{"formula": "RbBiCl3F", "sg": "Cm", "xc": "HSE", "cell volume per atom [Å3/atom]": 31.7}
{"formula": "tetragonal BaLi2AsP", "sg": "#107", "xc": "PET-MAD-S 1.6 (machine-learned potential)", "cell volume per atom [Å3/atom]": 20.9}
{"formula": "orthorhombic Pd2In4MgSr", "sg": "#71", "xc": "LDA", "cell volume per atom [Å3/atom]": 21.9}
{"formula": "rock-salt indium(III) nitride", "sg": "#225", "xc": "GAM", "cell volume per atom [Å3/atom]": 13.4, "experimental value": "InN (P63mc): volume = 15.39 Å³/atom (diffraction)"}
{"formula": "rhombohedral indium monotelluride (InTe)", "sg": "#160", "case": "-1.5% isotropic strain within the (0001) plane", "xc": "r2SCAN+D4", "cell volume per atom [Å3/atom]": 35.6, "experimental value": "unstrained InTe (Fm-3m): volume = 29.22 Å³/atom (diffraction)"}
{"formula": "GaO", "sg": "Immm", "case": "at 8 GPa", "xc": "GFN1-xTB (tight binding)", "remark": "doubtful: it relaxed to a cell whose proportions differ from the given one's by over 8%", "cell volume per atom [Å3/atom]": 13.3}
{"formula": "MgTiRhGa", "sg": "F-43m", "xc": "HSE", "cell volume per atom [Å3/atom]": 14.8}
{"formula": "trigonal CuAgZn", "sg": "#156", "xc": "HSE", "cell volume per atom [Å3/atom]": 14.9}
{"formula": "cubic thallium(I) iodide (TlI)", "sg": "#225", "xc": "r²SCAN", "cell volume per atom [Å3/atom]": 43.8, "experimental value": "TlI (Pm-3m): volume = 36.99 Å³/atom (diffraction)"}
{"formula": "orthorhombic CaSr5GeO8", "sg": "#71", "xc": "GGA-PBEsol", "cell volume per atom [Å3/atom]": 16.0}
{"formula": "orthorhombic VTi2Ge2Si4", "sg": "#21", "xc": "MACE-MPA-0 (machine-learned potential)", "cell volume per atom [Å3/atom]": 14.2}
{"formula": "Ti3HfAl2C2", "sg": "P3m1", "xc": "r²SCAN", "cell volume per atom [Å3/atom]": 14.6}